First-principles data

LaTaN2O (No. 99) by HSE06 -> calculated electronic band gap 1.49 eV [observed: LaTaN2O (alloy, C2/m): band gap = 1.9 eV (optical measurement)]
Ti2SiC (P63/mmc) by LAK (remark: doubtful) -> electronic density of states near the Fermi level (within about 0.2 eV) 0.354 states/eV per atom
SiH3F (No. 14), shear strain of +0.75% between the [001] and [010] directions by rVV10 (remark: doubtful: the differences between the cells may be largely numerical noise or rounding) -> calculated minimum direct energy gap 5.831 eV
Sc2MnAg (No. 123) by TM (remark: doubtful: it includes the strain energy of another functional's geometry) -> heat of formation -0.06 eV atom⁻¹
Lu4AlSiNO8 (P21/c) by PBEsol -> heat of formation -3.18 eV atom⁻¹
Ta4Ni (No. 87) by r2SCAN -> density 15.59 g/cm³, average nearest-neighbor distance 2.750 Å, lattice parameter a 7.097 Å, c 3.309 Å, average distance from the Ni site to its 8 nearest neighbors 2.750 Å
Sb3S4 (No. 166) by r²SCAN+D4 -> electronic density of states near the Fermi level (within about 0.2 eV) 0.365 states/eV per atom
Rb3RhH6 (Fm-3m) by AM05 -> incompressibility 25 GPa
HCl (Fm-3m), at 1.5 GPa by LDA -> cell volume per atom 10.4 Å³ per atom [observed: HCl (Cmc21) at ambient pressure: volume = 19.77 Å³/atom (diffraction)]
La3YLu2O9 (No. 156), +1.5% axial strain in the [0001] direction by MACE-MPA-0 (machine-learned potential) -> energy difference ΔE with respect to the unstrained lattice 1.144 meV atom⁻¹, uniaxial stress (tension positive) 1.669 GPa
LiBaPb3B3N6 (No. 166) by mTASK -> calculated electronic band gap 1.39 eV
Bi2Sb4Se9 (No. 2) by HSE06+D3(BJ) (remark: doubtful: it includes the strain energy of another functional's geometry) -> heat of formation -0.31 eV atom⁻¹
AgBiS2 (No. 160) by PBEsol -> cell volume per atom 26.0 Å³ per atom [observed: AgBiS2 (P-3m1): volume = 22.79 Å³/atom (diffraction)]
MgFe2Pd9 (No. 139), I4/mmm site ordering, fraction of unlike pairs = 67% by MACE-MPA-0 (machine-learned potential) -> incompressibility 150 GPa
ordered PbSnSe0.5S1.5 (No. 65) by MACE-MPA-0 (machine-learned potential) -> heat of formation -0.48 eV atom⁻¹
TaTiCoIn (P4mm) by LDA -> magnetization M 0.00 μ_B/atom
TaCoRuAl5 (Pmm2) by r2SCAN -> cell volume per atom 14.2 Å³ per atom
NbMo3Se6Te2 (No. 156) by LAK -> electronic density of states near the Fermi level (within about 0.4 eV) 0.256 states/eV per atom
Ba2NbIrO6 (No. 225) by LDA -> GH 95.45 GPa, Hill-averaged Young's modulus 248.4 GPa, elastic tensor component C11 395.4 GPa, elastic tensor component C12 114.6 GPa, elastic tensor component C44 73.38 GPa
Mo2CrRuN4 (No. 156), P3m1 site ordering, fraction of unlike pairs = 4% by WC (remark: doubtful: it includes the strain energy of another functional's geometry) -> heat of formation -0.55 eV atom⁻¹
Mg2Sc2Ti (No. 139) by r2SCAN -> lattice parameter a 3.199 Å, c 21.57 Å, density 2.805 g/cm³, average nearest-neighbor distance 3.056 Å, minimum distance from Ti to its nearest neighbors 3.026 Å, d_max from Ti to its first coordination shell 3.199 Å
WNi7 (No. 139) by EAM (force field) -> cell volume per atom 11.3 Å³ per atom
Li2MnTeO6 (R3), spins 120° spiral by HSE06 -> largest local magnetic moment (spin contribution) 2.928 Bohr magnetons, relative total energy (ferromagnetic start = 0) 7.064 meV per Mn atom
Bi2Al3P3S3 (Pmm2) by r2SCAN -> cell volume per atom 25.8 Å³ per atom